Computed values

We ran LAK on Li4ZrTiSi2O10 (P4mm) (-1.2% biaxial strain in the (001) plane) and found that its average volume per atom is 10.6 Å^3/atom.

We ran MACE-MPA-0 (machine-learned potential) on monoclinic ZrNiSi4 (zirconium nickel silicide) (P2/c) and found that its average volume per atom is 15.3 Å^3/atom.

We ran MACE-MPA-0 (machine-learned potential) on cubic Li6CdCl8 (lithium cadmium chloride) (Fm-3m) and found that its average volume per atom is 19.1 Å^3/atom.

We ran GFN1-xTB (tight binding) on hcp Cu (-1.6% biaxial strain in the (0001) plane) and found that its average volume per atom is 13.8 Å^3/atom. As measured, unstrained Cu (Fm-3m) has a volume of 11.79 Å³/atom (293 K, diffraction).

We ran SevenNet-0 (machine-learned potential) on GeSi4C4Sn (P3m1) (-0.8% biaxial strain in the (11-20) plane) and found that its average volume per atom is 13.3 Å^3/atom.

We ran MACE-MPA-0 (machine-learned potential) on SnGe4Si (P3m1) (-1.5% biaxial strain in the (11-20) plane) and found that its average volume per atom is 24.2 Å^3/atom.

We ran SevenNet-l3i5 (machine-learned potential) on 211 MAX phase V2AlC (-1.2% uniaxial strain along [11-20]) and found that its average volume per atom is 12.0 Å^3/atom.

When hexagonal delafossite YCuO2 (at 3 GPa) is calculated with PET-OMAD-S (machine-learned potential), the average volume per atom is 14.7 Å^3/atom.

When B2 MgSc (Pm-3m) is calculated with DFT (PBEsol), the average volume per atom is 22.6 Å^3/atom.

When tetragonal TaTiC2 (tantalum titanium carbide) (P4/mmm) (at 5 GPa) is calculated with DFT (PBEsol), the average volume per atom is 10.3 Å^3/atom.

When orthorhombic intermetallic MoNiCuAl (Pmmm) (+1% biaxial strain in the (001) plane) is calculated with DFT (PBEsol), the average volume per atom is 12.9 Å^3/atom.

We ran SevenNet-0 (machine-learned potential) on rhombohedral AgBiSe2 (R-3m) and found that its average volume per atom is 25.3 Å^3/atom. Experiment gives it a volume of 24.77 Å³/atom (diffraction).

When hexagonal La8Te (lanthanum telluride) (P-62m) is calculated with PET-OMAD-S (machine-learned potential), the average volume per atom is 34.0 Å^3/atom.

When orthorhombic HfZr2NbO8 (hafnium zirconium niobium oxide) (Pmm2) is calculated with MACE-MPA-0 (machine-learned potential), the average volume per atom is 11.4 Å^3/atom.

When tetragonal ordered Hf0.25Ti0.75N (P4/mmm) (-1% biaxial strain in the (001) plane) is calculated with DFT (PBE), the average volume per atom is 10.1 Å^3/atom.

When hexagonal MgCuO2 (magnesium copper oxide) (P-6m2) (P3m1 order with 50% unlike pairs) is calculated with MACE-MPA-0 (machine-learned potential), the average volume per atom is 11.2 Å^3/atom.